According to r2SCAN, Au3AsS3 (R3m) (remark: without LO-TO splitting) has a highest optical phonon frequency at Γ of 351 cm⁻¹.
According to PBEsol, theta-Al2O3 (C2/m) (+1% uniaxial strain along [001]) (remark: without LO-TO splitting) has a highest optical phonon frequency at Γ of 808 cm⁻¹. When unstrained Al2O3 (corundum, R-3c) is measured, the highest zone-centre phonon is 751 cm⁻¹ (ceramic, Raman backscattering).
At the rev-vdW-DF2 level, hexagonal BN (remark: without LO-TO splitting) shows a highest optical phonon frequency at Γ of 1346 cm⁻¹. Measurements on BN (P63/mmc) find a highest zone-centre phonon of 1366 cm⁻¹ (hexagonal, AA' stacking, Raman spectroscopy).
According to PBEsol, GeSi₃ (Imm2) (+1.5% biaxial strain in the (010) plane, other dimensions held) (remark: without LO-TO splitting) has a highest optical phonon frequency at Γ of 478 cm⁻¹. Experiment gives Si0.75Ge0.25 (diamond-type random alloy, Fd-3m) a highest zone-centre phonon of 502 cm⁻¹ (film, 300 K, Raman scattering).
At the revPBE level, ZrNiSn half-Heusler (remark: without LO-TO splitting) shows a highest optical phonon frequency at Γ of 218 cm⁻¹.
At the PET-OMAD-S (machine-learned potential) level, tetragonal SrC₂ (I4/mmm) (+3% uniaxial strain along [110]) (remark: without LO-TO splitting) shows a highest optical phonon frequency at Γ of 1857 cm⁻¹. Experimentally, unstrained SrC2 (I4/mmm) has a highest zone-centre phonon of 1850 cm⁻¹ (powder).
According to PBE+SOC, elpasolite Cs₂NaYBr₆ (remark: without LO-TO splitting) has a highest optical phonon frequency at Γ of 187 cm⁻¹.
At the PET-MAD-S 1.6 (machine-learned potential) level, InGaPAs (P3m1) (remark: without LO-TO splitting) shows a highest optical phonon frequency at Γ of 329 cm⁻¹.